PBEsol+U predicts that Fe-langasite Sr₃Fe₃Si₂NbO₁₄ (120° spin configuration) (remark: doubtful: differences from other cells or methods may come from unequal k-meshes, smearings or other settings) has a largest atomic spin magnetic moment of 3.722 Bohr magnetons. Experimentally, Sr3Fe3Si2NbO14 (P321) has an ordered moment of 3.87 μB (for Fe, 1.8 K, neutron powder diffraction).
HSE06 predicts that RbRh₃O₆ [C2/m, #12] (at the lattice parameters of RbCo₃O₆) has a largest atomic spin magnetic moment of 0.639 Bohr magnetons.
PBEsol predicts that VGaF3 [Pm-3m] has a largest atomic spin magnetic moment of 2.224 Bohr magnetons.
LDA gives Mg2Pt9Ir [P4/mmm] (remark: doubtful) a largest atomic spin magnetic moment of 0.000 Bohr magnetons.
LDA gives α-oxygen (O) (-1.5% isotropic strain within the (100) plane) a largest atomic spin magnetic moment of 0.805 Bohr magnetons, a strain energy of 0.263 meV atom⁻¹ and a direction-averaged in-plane stress σip (positive for tension) of -0.196 GPa.
v2-sregTM predicts that cubic perovskite TlNiF₃ has a largest atomic spin magnetic moment of 1.682 Bohr magnetons.
LDA+SOC predicts that Mn₃TeO₆ [R3̄, #148] has a largest atomic spin magnetic moment of 4.400 Bohr magnetons and a maximum absolute m_orb over all atomic sites of 0.002 Bohr magnetons.
PBEsol predicts that MgVF₆ [C2/m, #12] (+2% (100) biaxial strain, out-of-plane dimension fixed) has a largest atomic spin magnetic moment of 0.887 Bohr magnetons, a strain energy of 2.664 meV atom⁻¹ and a direction-averaged in-plane stress σip (positive for tension) of 1.513 GPa.
HSE06 gives NiVO₄ [P2/c, #13] (uniaxial strain ε = -0.75% along [010]) a largest atomic spin magnetic moment of 0.936 Bohr magnetons.
r2SCAN gives CoOF [P41212] (spins up-up-down-down) a largest atomic spin magnetic moment of 1.879 Bohr magnetons and a ΔE with respect to the parallel-spin start of -54.55 meV per Co atom.
HSE06+D3(BJ) gives Mo₄ReS₉Te [Cm, #8] (-0.8% isotropic strain within the (001) plane) (remark: doubtful: the cells may be in different spin or electronic states, so their differences needn't come from the stated change) a largest atomic spin magnetic moment of 0.626 Bohr magnetons.
revM06 gives Ni2SiO4 [Fd-3m] a largest atomic spin magnetic moment of 1.754 Bohr magnetons. Experiment gives Ni2SiO4 (Pnma) an ordered moment of 2.08 μB (for Ni, the larger of two sites' moments, at 2 K, by neutron diffraction, on a powder).